Computed values

hexagonal AuCuGa2O4 [P-6m2, #187], at 3 GPa
functional: r²SCAN
mean atomic volume: 11.3 Å³ per atom

tetragonal BaIn2 [P4/nmm, #129], -4.5% uniaxial strain along [110]
functional: PET-OMAD-S (machine-learned potential)
mean atomic volume: 32.4 Å³ per atom

tetragonal bismuth niobate [P-4m2, #115]
functional: PET-OMAD-S (machine-learned potential)
mean atomic volume: 12.2 Å³ per atom
lab value: BiNbO4 (P-1): volume 13.55 Å³/atom (diffraction)

4H(b)-tantalum diselenide, -2.4% biaxial strain in the (0001) plane
functional: PBE+D3(BJ)
mean atomic volume: 20.0 Å³ per atom
lab value: unstrained TaSe2 (P63/mmc): volume 21.67 Å³/atom (diffraction)

C14 Laves phase TiFe2
functional: MACE-MPA-0 (machine-learned potential)
mean atomic volume: 12.9 Å³ per atom
lab value: volume 13.00 Å³/atom (diffraction)

tetragonal zinc silicate [I4/mmm, #139]
functional: SevenNet-l3i5 (machine-learned potential)
mean atomic volume: 9.5 Å³ per atom
lab value: Zn2SiO4 (R-3): volume 12.46 Å³/atom (diffraction)

wurtzite GaP [P63mc]
functional: r²SCAN
mean atomic volume: 20.6 Å³ per atom
lab value: GaP (F-43m): volume 20.24 Å³/atom (diffraction)

hexagonal AgAu3InBi [P-6m2, #187]
functional: PET-OMat-S (machine-learned potential)
mean atomic volume: 21.4 Å³ per atom

tetragonal tungsten trioxide [P4/nmm, #129], -2% biaxial strain in the (110) plane
functional: GGA-PBE
mean atomic volume: 13.7 Å³ per atom
lab value: unstrained WO3 (P4/nmm): volume 13.83 Å³/atom (diffraction)

Ag5AuSn2 [Amm2]
functional: GGA-PBEsol
mean atomic volume: 18.2 Å³ per atom

orthorhombic AuCuSn8 [C222, #21], +1% biaxial strain in the (001) plane
functional: optB88-vdW
mean atomic volume: 25.8 Å³ per atom

ScAlO3 [R32], +1.2% uniaxial strain along [0001]
functional: GGA-PBE
mean atomic volume: 10.4 Å³ per atom
lab value: unstrained ScAlO3 (Pnma): volume 9.30 Å³/atom (293 K, diffraction)

tetragonal Ga4AlSb5 [I-4m2, #119]
functional: LDA
mean atomic volume: 27.9 Å³ per atom

simple cubic antimony
functional: TPSS
mean atomic volume: 29.6 Å³ per atom
lab value: volume 31.55 Å³/atom (diffraction)

AuInO2 [P63/mmc]
functional: PET-OMat-S (machine-learned potential)
mean atomic volume: 15.4 Å³ per atom

orthorhombic RbVMnO6 [Imma, #74]
functional: LDA
mean atomic volume: 12.4 Å³ per atom

trigonal In3B3Sb5As [P3m1, #156]
functional: PET-OMAD-S (machine-learned potential)
mean atomic volume: 22.7 Å³ per atom

hexagonal TaHfC2 [P6_3mc, #186]
functional: GGA-PBE
mean atomic volume: 14.7 Å³ per atom

Ga2AlSb3 [I-4m2]
functional: GGA-PBE
mean atomic volume: 30.1 Å³ per atom

δ-Pd2Al3 [P-3m1, #164], +3% biaxial strain in the (11-20) plane
functional: MEAM (force field)
mean atomic volume: 15.2 Å³ per atom

orthorhombic W2MnB2 [Pbam, #55]
functional: GGA-PBE
mean atomic volume: 10.7 Å³ per atom
lab value: W2MnB2 (P4/mbm): volume 10.58 Å³/atom (diffraction)

monoclinic Li2GaAlO4 [C2/m, #12], +3% biaxial strain in the (001) plane
functional: GGA-PBE
mean atomic volume: 9.0 Å³ per atom

cubic perovskite barium zirconate, +1.5% biaxial strain in the (001) plane
functional: MACE-MPA-0 (machine-learned potential)
mean atomic volume: 15.8 Å³ per atom
lab value: unstrained BaZrO3 (Pm-3m): volume 14.73 Å³/atom (diffraction)

trigonal YScN2 [P3m1, #156], +3% uniaxial strain along [0001]
functional: GGA-PBE
mean atomic volume: 13.4 Å³ per atom